Simulation summary

We ran r2SCAN on GdSi (space group Pnma, orthorhombic) and found that its volume is 22.3 Å³ per atom. As measured, it has a volume of 22.12 Å³/atom (diffraction).

We ran r2SCAN+rVV10 on Ba2BeAs2 (space group Pnnm) and found that its density is 4.43 g/cm³, its energy above competing phases is 69 meV/atom and its cohesive energy is 3.93 eV/atom.

We ran r2SCAN+rVV10 on LiMn4AsTe3 (space group P2221, orthorhombic) and found that its density is 4.91 g/cm³, its energy above competing phases is 29 meV/atom and its cohesive energy is 3.49 eV/atom.

We ran r2SCANh on Li8Be3Ge4O15 (space group Cmc21, orthorhombic) and found that its theoretical least direct gap is 6.90 eV, its density is 4.25 g/cm³ and its energy above competing phases is 50 meV/atom.